Simulation summary

Crystal, Space group, Case, Functional, Remark, Result, lab value
Sr2RuO2S2, Imm2, +0.5% uniaxial deformation along [001], DFT (PBE), -, a-axis length 3.870 Å; b 4.611 Å; c-axis lattice parameter 14.59 Å; mass per unit volume 4.752 g/cm³; average nearest-neighbor distance ⟨dNN⟩ 2.321 Å; shortest O–X distance (X in the first shell) 1.935 Å, -
Ga2Al2SbAs3, Fmm2, at a pressure of 2 GPa, DFT (PBEsol), -, a-axis length 8.117 Å; b 8.114 Å; c-axis lattice parameter 11.45 Å; mass per unit volume 4.757 g/cm³; average nearest-neighbor distance ⟨dNN⟩ 2.457 Å; shortest Al–X distance (X in the first shell) 2.433 Å, -
In2Ga2S2TeSe, P31m, -, PBE+D3(BJ), -, a-axis length 6.712 Å; c-axis lattice parameter 16.44 Å; mass per unit volume 4.969 g/cm³; average nearest-neighbor distance ⟨dNN⟩ 2.542 Å, -
Li2Co3TaO8, R-3m, +1% uniaxial strain along [0001], DFT (PBEsol), -, a-axis length 5.756 Å; c-axis lattice parameter 14.01 Å; mass per unit volume 6.193 g/cm³; average nearest-neighbor distance ⟨dNN⟩ 1.908 Å; shortest O–X distance (X in the first shell) 1.898 Å; largest O–ligand distance in the first coordination shell 2.014 Å, -
MgCd2Se3, Imm2, -, DFT (PBEsol), -, a-axis length 4.281 Å; b 12.80 Å; c-axis lattice parameter 6.021 Å; mass per unit volume 4.892 g/cm³; average nearest-neighbor distance ⟨dNN⟩ 2.591 Å, -
C1b NiMnSb, -, -, DFT (PBEsol), -, a-axis length 5.820 Å; mass per unit volume 7.930 g/cm³; average nearest-neighbor distance ⟨dNN⟩ 2.520 Å, "a = 5.945 Å (295 K, powder X-ray diffraction), density = 7530 kg/m³ (C1_b half-Heusler)"
Ge2SiC, Pmm2, -, DFT (PBE), -, a-axis length 3.209 Å; b 3.810 Å; c-axis lattice parameter 5.345 Å; mass per unit volume 4.709 g/cm³; average nearest-neighbor distance ⟨dNN⟩ 2.081 Å; shortest Ge–X distance (X in the first shell) 2.128 Å, -
La3NbO7, Cmcm, +1.2% uniaxial deformation along [100], r2SCAN meta-GGA, -, a-axis length 11.32 Å; b 7.518 Å; c-axis lattice parameter 7.743 Å; mass per unit volume 6.267 g/cm³; average nearest-neighbor distance ⟨dNN⟩ 2.161 Å; shortest O–X distance (X in the first shell) 1.996 Å, "La3NbO7 (Cmcm): a = 11.176, b = 7.639, c = 7.761 Å (polycrystal, X-ray diffraction, on the paper's own axes)"
Fe4CoNi3, I4/mmm, -, DFT (PBEsol), -, a-axis length 4.964 Å; c-axis lattice parameter 6.978 Å; mass per unit volume 8.855 g/cm³; average nearest-neighbor distance ⟨dNN⟩ 2.474 Å, -
RuNi3Ge4, Pm, +1.2% uniaxial deformation along [001], DFT (PBEsol), -, a-axis length 5.538 Å; b 3.171 Å; c-axis lattice parameter 6.176 Å; mass per unit volume 8.690 g/cm³; average nearest-neighbor distance ⟨dNN⟩ 2.364 Å; shortest Ni–X distance (X in the first shell) 2.330 Å, -
WFe2Al, Fm-3m, -, DFT (PBE), not the ground state, a-axis length 5.851 Å; mass per unit volume 10.69 g/cm³; average nearest-neighbor distance ⟨dNN⟩ 2.534 Å, -
BiSb3Se2Te4, Cm, +2.25% uniaxial deformation along [010], PBE+D3(BJ), -, a-axis length 19.58 Å; b 4.313 Å; c-axis lattice parameter 7.264 Å; mass per unit volume 6.794 g/cm³; average nearest-neighbor distance ⟨dNN⟩ 2.961 Å; shortest Sb–X distance (X in the first shell) 2.794 Å, -